DFT results

Nb3Pt4 (I4/mmm)
functional: GGA-PBEsol
remark: without LO-TO splitting
highest optical phonon frequency at Γ: 245 cm⁻¹

KAlSiO4 (I-4), (110) plane strained biaxially by +2.4%
functional: GGA-PBEsol
total (electronic + ionic) dielectric constant: 6.3

GaAl5P3Bi3 (Pmm2)
functional: DFT-LDA
remark: doubtful: it includes the strain energy of another functional's geometry
heat of formation: -0.19 eV/atom

barium titanium tantalum oxide Ba2TiTaO6 (Fm-3m)
functional: GGA-PBEsol
remark: without LO-TO splitting
highest optical phonon frequency at Γ: 746 cm⁻¹

Hf2ZrTaSe2Te6 (P1)
functional: rVV10
atomic volume: 29.3 Å3/atom

indium gallium aluminum antimonide In2GaAl2Sb5 (R3m)
functional: PET-MAD-S 1.6 (machine-learned potential)
single-crystal elastic constant C44: 20.82 GPa
Poisson's ratio (Voigt–Reuss–Hill average): 0.282
HV (empirical estimate): 3.561 GPa
longitudinal wave velocity of the polycrystalline aggregate: 3.918 km/s
transverse elastic wave velocity in the polycrystal: 2.158 km/s
ΘD (elastic): 226.6 K

Cu3AsS4 (P-43m), [110] axis strained uniaxially by +1%
functional: HSE
remark: doubtful
computed minimum direct energy gap: 0.844 eV
measured: unstrained Cu3AsS4 (Pmn21): smallest direct gap 1.44 eV (optical and photocurrent spectra)

lanthanum platinum arsenide LaPtAs (I41md)
functional: HSE03
bulk modulus B0: 114 GPa

W4Se5STe2 (P1)
functional: r2SCAN+D3(BJ)+SOC
computed bandgap energy: 0.87 eV

Si2S3O (C2)
functional: PET-OMAD-S (machine-learned potential)
bulk modulus B0: 28 GPa

silicon carbide (P3m1), (11-20) plane strained biaxially by -1.5%
functional: HSE
atomic volume: 10.0 Å3/atom
measured: unstrained SiC (R3m): volume 10.33 Å³/atom (diffraction)

barium copper hafnium selenide BaCu2HfSe4 (I222)
functional: PET-OMAD-S (machine-learned potential)
remark: without LO-TO splitting
highest optical phonon frequency at Γ: 272 cm⁻¹

orthorhombic SiS2 (Ibam)
functional: r2SCAN+D3(BJ)
atomic volume: 24.3 Å3/atom
measured: volume 24.96 Å³/atom (diffraction)

intermetallic Mg2CoAl3 (P63/mmc)
functional: EAM (force field)
isotropic shear modulus μ (Hill approximation): 28.65 GPa
modulus of elasticity (Hill average): 77.43 GPa
single-crystal elastic constant C11: 122.0 GPa
single-crystal elastic constant C12: 64.57 GPa
single-crystal elastic constant C13: 71.05 GPa
single-crystal elastic constant C33: 124.1 GPa

AgAlTe2 (Pmn21), +1.6% biaxial strain in the (100) plane
functional: GGA-PBEsol
lowest zone-centre optic mode frequency (negative when imaginary): 24.42 cm⁻¹

TiAlSi (P3212)
functional: N12
heat of formation: -0.49 eV/atom